Computed values

Crystal & Space group & Case & Theory & Average volume per atom [Å³ per atom] & experiment \\
\hline
Li4CdN2 & C2/m & - & DFT-LDA & 10.6 & - \\
Ta3 W1 & No. 71 & - & DFT (PBEsol) & 17.1 & - \\
W4Cr9 & R-3m & - & HSE06 hybrid DFT & 12.7 & - \\
Nb4Pt3Rh & Pmmm & - & PET-OMat-S (machine-learned potential) & 16.4 & - \\
Ba2MgCdAs4 & I-4m2 & - & r2SCAN meta-GGA & 27.1 & - \\
C2 Ge1 Si1 & No. 156 & - & MS0 & 11.1 & - \\
Ta3HfO8 & Cmmm & - & MACE-MPA-0 (machine-learned potential) & 10.5 & - \\
MoMnAs & P-43m & +1.5% uniaxial strain along [110] & SG4 & 15.2 & - \\
Al1 Y1 Zn1 & No. 194 & - & r2SCAN meta-GGA & 20.6 & - \\
alpha-Ga2O3 & R-3c & - & PET-OMat-S (machine-learned potential) & 10.1 & Ga2O3 (C2/m): volume = 10.44 Å³/atom (273 K, diffraction) \\
CdO & Fm-3m & - & SCAN & 13.1 & volume = 12.94 Å³/atom (diffraction) \\
Cd1 Mg3 Se2 Te2 & No. 160 & - & DFT (PBEsol) & 30.0 & - \\
Ca1 Ir5 & No. 191 & - & r2SCAN meta-GGA & 17.4 & - \\
As1 Ba2 Ge2 P3 & No. 5 & +1.6% [001] uniaxial strain & HSE06 hybrid DFT & 26.6 & - \\
Li1 Rh1 Sb1 Yb1 & No. 216 & - & HSE06 hybrid DFT & 17.7 & - \\
Ag1 Au1 S4 & No. 13 & +3% (001) biaxial strain & r2SCAN meta-GGA & 21.7 & - \\
AlB2-type niobium diboride & No. 191 & - & DFT-LDA & 8.9 & - \\
B1 Mg2 Pt4 & No. 65 & - & HSE06 hybrid DFT & 14.9 & - \\
Al2 Fe8 Si1 & No. 12 & treated as non-magnetic & DFT (PBEsol) & 10.6 & - \\
dibarium trisilicate & No. 4 & -0.75% (001) biaxial strain & r2SCAN meta-GGA & 15.6 & unstrained Ba2Si3O8 (P21): volume = 15.67 Å³/atom (diffraction) \\
As1 F6 Na2 Rb1 & No. 225 & - & PET-MAD-S 1.6 (machine-learned potential) & 19.5 & - \\
C14H14B2N2O12Pt & No. 2 & pressure: 3 GPa & r2SCAN+D3(BJ) & 8.6 & C14H14B2N2O12Pt (P-1) at ambient pressure: volume = 9.90 Å³/atom (173 K, diffraction) \\
In4Al2N3As3 & P3m1 & - & MACE-MPA-0 (machine-learned potential) & 20.0 & - \\
Cs2N3Br & P4/mbm & - & DFT (PBEsol) & 26.7 & - \\
Al5 Co2 Ta1 & No. 139 & pressure: 6 GPa & optB86b-vdW & 13.1 & - \\
CSe2 & P63/mmc & - & rVV10 & 17.2 & - \\
Pt1 Y2 & No. 62 & -2% (100) biaxial strain & r2SCAN meta-GGA & 24.7 & - \\
cubic antiperovskite Ba3SnO & - & - & mBEEF & 32.9 & volume = 32.34 Å³/atom (diffraction) \\
Ge2 H6 O2 S1 & No. 63 & - & r2SCAN+D3(BJ) & 13.9 & - \\
thallium gallium ditelluride & No. 140 & - & PET-MAD-S 1.6 (machine-learned potential) & 31.7 & volume = 30.48 Å³/atom (diffraction) \\
As1 In2 P1 & No. 6 & +0.8% (001) biaxial strain & DFT (PBEsol) & 27.0 & - \\
Al1 In1 Nb1 Zr1 & No. 99 & - & r2SCAN+SOC & 19.2 & - \\